Crystal  Space group  System  Theory  Result  experiment
GaInSSe  No. 156  +1.5% biaxial strain in the (0001) plane  r²SCAN+D3(BJ)  lattice constant a 3.856 Å; lattice constant c 8.019 Å; density 4.753 g/cm³; mean distance to the nearest neighbour 2.512 Å; shortest distance from Se to its first shell of neighbours 2.605 Å; longest distance from Se to its first shell of neighbours 2.605 Å  -
SrRuO3  I4/mcm  -0.5% biaxial strain in the (110) plane  r2SCAN  lattice constant a 5.510 Å; lattice constant c 7.937 Å; density 6.524 g/cm³; mean distance to the nearest neighbour 2.092 Å; shortest distance from O to its first shell of neighbours 1.971 Å; longest distance from O to its first shell of neighbours 1.986 Å  unstrained SrRuO3 (orthorhombic, Pnma): density 6.484 g/cm³
Hf3InTi  No. 44  +1% uniaxial strain along [100]  r2SCAN  lattice constant a 3.290 Å; lattice constant b 4.081 Å; lattice constant c 15.75 Å; density 10.96 g/cm³; mean distance to the nearest neighbour 2.997 Å; shortest distance from In to its first shell of neighbours 3.072 Å  -
InLaSi2  No. 164  -1.5% biaxial strain in the (11-20) plane  r2SCAN  lattice constant a 4.282 Å; lattice constant c 11.61 Å; density 5.509 g/cm³; mean distance to the nearest neighbour 2.697 Å; shortest distance from Si to its first shell of neighbours 2.453 Å; longest distance from Si to its first shell of neighbours 3.174 Å  -
InN2Sc  No. 166  at 9 GPa  r2SCAN  lattice constant a 3.222 Å; lattice constant c 15.46 Å; density 6.731 g/cm³; mean distance to the nearest neighbour 2.247 Å; shortest distance from N to its first shell of neighbours 2.231 Å; longest distance from N to its first shell of neighbours 2.296 Å  -
orthorhombic molybdenum monoboride  -  -1.6% biaxial strain in the (001) plane  r2SCAN  lattice constant a 3.096 Å; lattice constant b 8.361 Å; lattice constant c 3.119 Å; density 8.786 g/cm³; mean distance to the nearest neighbour 2.082 Å; shortest distance from B to its first shell of neighbours 1.857 Å  MoB (Cmcm): a = 3.142, b = 8.496, c = 3.072 Å (on the paper's own axes); unstrained MoB (β, Cmcm): density 8.4 g/cm³
Hf4InRh  No. 123  +1.2% biaxial strain in the (001) plane  r2SCAN  lattice constant a 3.291 Å; lattice constant c 11.35 Å; density 12.59 g/cm³; mean distance to the nearest neighbour 2.959 Å; shortest distance from Hf to its first shell of neighbours 2.838 Å; longest distance from Hf to its first shell of neighbours 3.291 Å  -
SnSiO4  Cmmm  -3% biaxial strain in the (001) plane  r2SCAN  lattice constant a 6.067 Å; lattice constant b 6.234 Å; lattice constant c 3.016 Å; density 6.138 g/cm³; mean distance to the nearest neighbour 1.809 Å; shortest distance from Sn to its first shell of neighbours 2.004 Å  -
monoclinic gallium(III) selenide  -  +1.6% biaxial strain in the (001) plane  r2SCAN  lattice constant a 6.830 Å; lattice constant b 12.00 Å; lattice constant c 6.675 Å; density 4.833 g/cm³; mean distance to the nearest neighbour 2.389 Å; shortest distance from Ga to its first shell of neighbours 2.344 Å  Ga2Se3 (Cc): a = 6.66 Å (diffraction structure determination, on the paper's own axes)
SrTe  P63/mmc  -  HSE06  lattice constant a 4.655 Å; lattice constant c 8.099 Å; density 4.703 g/cm³; mean distance to the nearest neighbour 3.365 Å; shortest distance from Te to its first shell of neighbours 3.365 Å; longest distance from Te to its first shell of neighbours 3.365 Å  SrTe (rock-salt, Fm-3m): density 4.83 g/cm³
AlB2N3  No. 8  at 7.5 GPa  r²SCAN+rVV10  lattice constant a 5.596 Å; lattice constant b 2.612 Å; lattice constant c 6.890 Å; density 3.037 g/cm³; mean distance to the nearest neighbour 1.525 Å; shortest distance from B to its first shell of neighbours 1.464 Å  -
Br2Cl2Pt  No. 10  -  rVV10  lattice constant a 5.631 Å; lattice constant b 3.776 Å; lattice constant c 5.820 Å; density 5.721 g/cm³; mean distance to the nearest neighbour 2.440 Å; β of the conventional cell 93.07 °  -
quartz-type germanium dioxide  -  +1.5% biaxial strain in the (0001) plane  r2SCAN  lattice constant a 5.063 Å; lattice constant c 5.636 Å; density 4.166 g/cm³; mean distance to the nearest neighbour 1.743 Å; shortest distance from O to its first shell of neighbours 1.743 Å; longest distance from O to its first shell of neighbours 1.749 Å  unstrained GeO2 (P3221): a = 4.989, c = 5.653 Å (single crystal, 295 K, single-crystal X-ray diffraction); unstrained GeO2 (hexagonal, α-quartz type, P3121): density 4.228 g/cm³
Cd2InKSe4  No. 121  -  r2SCAN  lattice constant a 6.898 Å; lattice constant c 10.37 Å; density 4.676 g/cm³; mean distance to the nearest neighbour 2.678 Å; shortest distance from In to its first shell of neighbours 2.578 Å; longest distance from In to its first shell of neighbours 2.578 Å  -
Cl6Cs2LiSc  No. 225  at 1 GPa  r2SCAN  lattice constant a 10.15 Å; density 3.364 g/cm³; mean distance to the nearest neighbour 2.719 Å; mean distance from the Sc site to its 6 nearest neighbours 2.489 Å  -
weberite-type La3O7Ta  No. 63  +0.5% uniaxial strain along [100]  r2SCAN  lattice constant a 11.26 Å; lattice constant b 7.563 Å; lattice constant c 7.764 Å; density 7.133 g/cm³; mean distance to the nearest neighbour 2.161 Å; shortest distance from Ta to its first shell of neighbours 1.993 Å  -